Calculated properties

Compound, Symmetry, Case, Method, Remark, Result, expt.
ordered Si1.5Ge0.5C3, "Cm, No. 8", -, PBEsol, -, hole mass (harmonic mean over directions) 0.373 m_e; shear modulus (Hill average) 113.7 GPa; Young's modulus (Hill average) 288.0 GPa; highest zone-centre vibration of the computed cell 948.2 cm⁻¹; Poisson's ratio (Hill average) 0.266; Vickers hardness (empirical estimate) 17.17 GPa, -
TiRh3, "Pm-3m, No. 221", -, rMS-RPBEl, -, density of states within about 0.2 eV of the Fermi level 0.846 states/eV per atom; mean Fermi velocity 4.195 10⁵ m/s, -
BaSr2CaSe4, "Cmmm, No. 65", +0.75% (010) biaxial strain, HSE06, -, theoretical band gap 2.92 eV, -
ordered Ge0.5Si2.5C, "Amm2, No. 38", -, PBEsol, -, density of states within about 0.2 eV of the Fermi level 0.148 states/eV per atom, -
Ge3S2Se4, "P3m1, No. 156", -, MVS, -, theoretical band gap 0.33 eV, -
BaSr2CoSi2O8, P-3m1, -, PBEsol+U+SOC, -, theoretical band gap 2.96 eV, -
AuCu, Pmmn, -, LAK, -, density of states within about 0.2 eV of the Fermi level 0.268 states/eV per atom; mean Fermi velocity 10.12 10⁵ m/s, -
ordered Sn0.25Ge0.75S, "Pm, No. 6", +1.2% (001) biaxial strain, rVV10, -, "energy relative to the unstrained cell 1.698 meV/atom; mean in-plane stress, positive in tension 0.949 GPa", -
MgCd2HgS4, "I-42m, No. 121", -1% (001) biaxial strain, PET-OMat-S (machine-learned potential), -, "energy relative to the unstrained cell 0.792 meV/atom; mean in-plane stress, positive in tension -0.498 GPa", -
ScGe2SbSe4S, "Cm, No. 8", -, r2SCAN, -, electron effective mass 0.26 electron masses, -
Mg3Sn2Te5, "C2/m, No. 12", -, PBEsol, without LO-TO splitting, highest zone-center phonon 206 cm⁻¹, -
CaLa2TiO6, "R-3, No. 148", -, r2SCAN, -, theoretical smallest direct gap 3.776 eV, -
Ba2CaO3, "C2/c, No. 15", "+1.2% shear, axes [001] and [010]", r2SCAN, -, mean distance to the nearest neighbour 2.321 Å; shortest distance from O to its first shell of neighbours 2.183 Å; longest distance from O to its first shell of neighbours 2.252 Å, -
AlRuGa, "Pmmm, No. 47", -, HSE06, -, volume 16.5 Å³ per atom, -
Mg4ZnS2Te3, "R3m, No. 160", -, HSE06, -, theoretical band gap 2.21 eV, -
CsRbLi4Sb2, "Pmm2, No. 25", -, HSE06, -, theoretical band gap 1.32 eV, -
ZrTaWMo, "Pm, No. 6", -, r2SCAN, -, phonon-limited resistivity at 300 K 20.8 μΩ cm, -
SnGeSi4, "P3m1, No. 156", under an applied pressure of 4 GPa, r2SCAN, -, lattice constant a 3.940 Å; lattice constant c 9.706 Å; density 3.865 g/cm³; mean distance to the nearest neighbour 2.376 Å; shortest distance from Ge to its first shell of neighbours 2.378 Å; longest distance from Ge to its first shell of neighbours 2.399 Å, -
spinel CdAl2O4, Fd-3m, +3% shear strain between [110] and [001], r2SCAN, -, mean distance to the nearest neighbour 1.959 Å; shortest distance from Al to its first shell of neighbours 1.925 Å; longest distance from Al to its first shell of neighbours 1.955 Å, -
Sr2CdO3, "Immm, No. 71", -, mTASK, doubtful, hole mass (harmonic mean over directions) 1.171 m_e, -
vacancy-ordered double perovskite Cs2ZrBr6, -, -, HSE06+BSE, -, binding energy of the lowest direct exciton 1.588 eV; energy of the lowest bright exciton 2.694 eV, -
BaRu2Sb2, "I4/mmm, No. 139", -, revTPSS, -, volume 23.5 Å³ per atom, -
RuAl5, P-3m1, -, PET-OMat-S (machine-learned potential), -, volume 15.8 Å³ per atom, -
W2InGaO8, "Imm2, No. 44", under an applied pressure of 3 GPa, r²SCAN-L, -, density of states within about 0.4 eV of the Fermi level 0.451 states/eV per atom, -
BaAuCuZn, "R3m, No. 160", -, r2SCAN, -, "resistivity times mean free path, ρλ (in the basal plane) 11.48 10⁻¹⁶ Ω m²; resistivity times mean free path, ρλ (along c) 25.77 10⁻¹⁶ Ω m²", -
rock-salt SrTe, Fm-3m, -, HSE06, -, theoretical smallest direct gap 3.295 eV, smallest direct gap = 3.6 eV (optical spectroscopy)
zinc-blende BeSe, F-43m, +2.4% biaxial strain in the (111) plane, GFN1-xTB (tight binding), -, lowest optical phonon at the zone centre (negative if imaginary) 515.7 cm⁻¹, -
8H-SiC, -, +3% axial strain along [0001] at fixed cross-section, PET-MAD-S 1.6 (machine-learned potential), -, "energy relative to the unstrained cell 13.90 meV/atom; uniaxial stress, positive in tension 14.15 GPa", -
Na3BiS4, "I-42m, No. 121", fixed Ag3BiS4 cell, PBEsol, -, lowest optical phonon at the zone centre (negative if imaginary) -69.13 cm⁻¹, -
HfZrN2O, "I4mm, No. 107", under an applied pressure of 3 GPa, r2SCAN, doubtful, lattice thermal conductivity across the c axis at 300 K 24.06 W/(m K); lattice thermal conductivity along the c axis at 300 K 10.13 W/(m K), -
Pt2Ge2TeS, P21, at 5 GPa, HSE06, -, theoretical smallest direct gap 1.199 eV, -
Ca2LaTaO6, R-3, at 5 GPa, HSE06, -, theoretical band gap 5.37 eV, -